[GGA-PBEsol] AgAu in No. 129, same cell size and shape as AgIn: average DOS within approximately ±0.2 eV of the Fermi level = 0.316 states/eV per atom, unscreened plasma energy averaged over polarisation directions = 7.773 eV, free-carrier plasma energy in the ab plane = 8.019 eV, c-axis unscreened plasma energy = 7.257 eV, orientation-averaged ρλ product = 10.21 10⁻¹⁶ Ω m², bulk resistivity × MFP, basal plane = 9.578 10⁻¹⁶ Ω m²; vs experimental value: Au0.5Ag0.5 (alloy, Fm-3m): plasma energy = 9.02 eV (film, Drude term of a Drude plus two-critical-point model)